DFT results

When tetragonal Ba2 Hf1 O4 [I4/mmm] (-0.5% biaxial strain in the (110) plane) is calculated with DFT-PBEsol, the volume is 16.2 Å³ per atom. We ran SevenNet-0 (machine-learned potential) on orthorhombic ordered AlP$_{0.5}$Sb$_{0.5}$ [Fdd2] (I-4 order) and found that its volume is 24.8 Å³ per atom. We ran DFT (r2SCAN) on Mg4Mo3WN8 [Imm2] (-2% biaxial strain in the (001) plane) and found that its hole mass (harmonic mean over directions) is 0.376 m_e, its energy relative to the unstrained cell is 15.77 meV/atom and its mean in-plane stress, positive in tension is -13.20 GPa. When monoclinic Cu1 Ga1 O1 S1 [P2$_{1}$/c] is calculated with HLE16, the onset of strong absorption (10 per μm) is 3.212 eV, the reflectance at 589 nm is 15.31 %, the refractive index at 589 nm is 2.279, the extinction coefficient at 589 nm is 0.109, the refractive index at 193 nm is 2.179 and the extinction coefficient at 193 nm is 0.907. When SrPd2GeP [I4mm] is calculated with PBEsol+DMFT, the largest lasting moment of a d shell in the paramagnet is 0.023 μB, the largest instantaneous moment of a d shell is 0.704 μB and the mass enhancement of the quasiparticles is 1.016. We ran SevenNet-0 (machine-learned potential) on monoclinic Ir1 Mn3 Ni2 Si6 [C2/m] and found that its energy of formation is -0.40 eV per atom. We ran hybrid DFT (HSE06) on cubic P1 Zr4 [Pm$\bar{3}$m] and found that its volume is 23.5 Å³ per atom. We ran MACE-MPA-0 (machine-learned potential) on trigonal Ba5 O15 Sb3 Ta1 [P3m1] (remark: without LO-TO splitting) and found that its top optical phonon is 735 cm⁻¹. When rhombohedral Cu3 Nb1 Se1 Te3 [R3m] is calculated with WC, the mean electron mass is 0.96 electron masses. When orthorhombic Ge1 Si5 [Fmm2] is calculated with GW (G₀W₀@r2SCAN), the calculated band gap is 0.64 eV. When orthorhombic carbon diselenide [Cmce] is calculated with r2SCAN+D3(BJ), the median energy of the optical transitions is 3.598 eV. In the lab, Sb2O5 (C2/c) shows a formation enthalpy of -230 kcal/mol (291 K). We ran LAK on orthorhombic antimony pentoxide [Cmmm] (remark: doubtful: it includes the strain energy of another functional's geometry) and found that its energy of formation is -1.52 eV per atom. We ran WC on rhombohedral Ba1 Cu1 Ga1 Pd1 [R3m] (remark: doubtful) and found that its mean Fermi velocity is 4.804 10⁵ m/s. Experiment gives CuCNS (rhombohedral beta-CuCNS, R3m) a smallest direct gap of 3.84 eV (film, UV-vis absorption). When beta-CuCNS [R3m] (-0.8% uniaxial strain along [11-20]) is calculated with hybrid DFT (HSE06), the calculated smallest direct gap is 3.686 eV, the hole mass (harmonic mean over directions) is 0.691 m_e, the energy relative to the unstrained cell is 0.038 meV/atom and the uniaxial stress, positive in tension is -0.260 GPa. When orthorhombic Fe1 Mn1 Ni4 Pt2 [Pmm2] (+0.8% biaxial strain in the (001) plane) is calculated with DFT (r2SCAN), the density of states within about 0.2 eV of the Fermi level is 0.480 states/eV per atom, the spin polarisation near the Fermi level is -39.88 % and the largest spin moment on one atom is 3.729 μB. Experimentally, Ni2B (I4/mcm) has a volume of 8.82 Å³/atom (diffraction). We ran r2SCAN-L on Ni2B [P63/mmc] and found that its volume is 9.3 Å³ per atom. We ran hybrid DFT (HSE06) on monoclinic Ag4 Au5 Mn1 [P2/m] (remark: not the ground state) and found that its energy of formation is -0.12 eV per atom. When trigonal Mn3 Nb1 Zn8 [P3m1] (at 5 GPa) is calculated with DFT-PBEsol, the net moment is 0.62 μB per atom. We ran DSH on CTe2 [Pbcn] (at 1.5 GPa) and found that its calculated smallest direct gap is 1.044 eV. When tetragonal O5 Pb3 Si1 [I4/mcm] (on the lattice of Ba3SiO5) is calculated with RS-DDH, the calculated band gap is 2.82 eV. When orthorhombic Sc7 Te2 V2 [Imm2] is calculated with DFT-PBEsol, the volume is 21.9 Å³ per atom. We ran optB88-vdW on Sc4Mn4PbSi3 [I4mm] (spins alternating (110) planes) and found that its density of states within about 0.4 eV of the Fermi level is 0.905 states/eV per atom and its largest spin moment on one atom is 0.000 μB. When unstrained CaNi2As2 (I4/mmm) is measured, the band gap is 0 eV (a metal, no gap). When CaNi2As2 [P4/nmm] (-4.5% biaxial strain in the (001) plane) is calculated with PBEsol+DMFT, the calculated band gap is 0.00 eV. We ran r2SCAN+D3(BJ) on monoclinic Nb1 S3 Se1 Te2 W2 [Cm] and found that its volume is 21.5 Å³ per atom. When In4GeBi2Te [I-42m] is calculated with DFT (r2SCAN), the calculated band gap is 0.00 eV. When monoclinic Al4 O8 Si1 [C2/m] is calculated with DFT-PBEsol, the mean electron mass is 0.40 electron masses. We ran DFT (LDA) on Y4CoCuS2 [Amm2] (-1.5% biaxial strain in the (001) plane) and found that its calculated band gap is 0.00 eV. We ran PET-OMat-S (machine-learned potential) on orthorhombic Be1 Cs2 Si1 [Cmcm] and found that its energy of formation is 0.18 eV per atom. We ran DFT (r2SCAN) on rhombohedral Cl1 H1 Hf1 S1 [R3m] (remark: doubtful: it includes the strain energy of another functional's geometry) and found that its energy of formation is -1.52 eV per atom. When Ni5Al [Pmmn] is calculated with DFT (r2SCAN), the energy of formation is -0.25 eV per atom. When hexagonal O1 Zr3 [P6$_{3}$22] (at 10 GPa) is calculated with TM, the density of states within about 0.2 eV of the Fermi level is 0.620 states/eV per atom. We ran DFT (r2SCAN) on orthorhombic Co1 In2 Yb1 [Cmcm] and found that its density is 9.342 g/cm³, its mean distance to the nearest neighbour is 2.728 Å, its lattice constant a is 4.194 Å, its lattice constant b is 10.24 Å, its lattice constant c is 7.644 Å and its mean distance from the Co site to its 9 nearest neighbours is 2.788 Å.